Compound	Space group	Case	Functional	Mean atomic volume [Å3/atom]	experiment
La2Ni2Au	Cmmm	(001)-plane biaxial strain: -2.4%	r²SCAN	20.9	-
BeSiSb2	Amm2	-	PBEsol	24.3	-
VNb7	P4/mmm	-	r²SCAN	17.5	-
ZrRuFeGe	F-43m	-	MACE-MPA-0 (machine-learned potential)	14.8	-
Hf2NbB6	P6/mmm	-	r2SCAN-L	9.7	-
yttrium orthoaluminate (YAlO3)	R-3c	-	HSE06	10.1	YAlO3 (P63/mmc): volume = 12.34 Å³/atom (diffraction)
Y3AlO6	R3	under 6 GPa	PBEsol	12.0	-
TiNbMo5	Fmm2	+0.5% strain applied along the [010] axis	MACE-MPA-0 (machine-learned potential)	16.2	-